First-principles data

formula & symmetry & case & theory & remark & result & expt. \\
\hline
Cs2Te & Pnma & (010) surface, 8.6 Å film & GGA-PBEsol & - & surface energy σ 0.21 J m⁻² & - \\
Zr2Ta5C7 & P-1 & neutral C vacancy (site 3 of 4), 28-atom cell, from the pure elements & GGA-PBE & doubtful: it includes the strain energy of another functional's geometry & ΔEf 0.55 eV & - \\
tetragonal Ba2F2Mn2OSe2 & I4/mmm & (100) surface, 8.5 Å film & GGA-PBEsol & - & mean NN distance 2.361 Å; distance between the top and bottom atomic planes of the slab 6.534 Å; minimum distance between any two atoms 1.867 Å & - \\
triclinic ClRe3S4 & P-1 & 2D sheet, 2 layers & PBE+D3(BJ) & - & mean NN distance 2.377 Å; distance between the outermost atomic planes 15.88 Å; mean spacing of neighbouring layers 7.983 Å & - \\
CdTe (cadmium telluride) & - & Sb atom occupying a Cd lattice site, 1 in 16 & GGA-PBEsol & doubtful & total magnetization of the cell 0.926 μ_B & - \\
rhombohedral MgSe2Zn & R3m & (11-20) surface, 6.2 Å film & HSE06@PBE & - & calculated band gap Eg 3.15 eV & - \\
CuAu-ordered InAlAs2 & P-4m2 & neutral As vacancy, 32-atom cell & GGA-PBEsol & doubtful & total magnetization of the cell 0.001 μ_B; maximum spin magnetic moment on a single atom 0.000 μ_B & - \\
InN (indium nitride) & - & (10-10) surface, 6.1 Å film & LDA & - & calculated band gap Eg 0.61 eV & bulk InN (P63mc): band gap 0.7 eV (photoluminescence) \\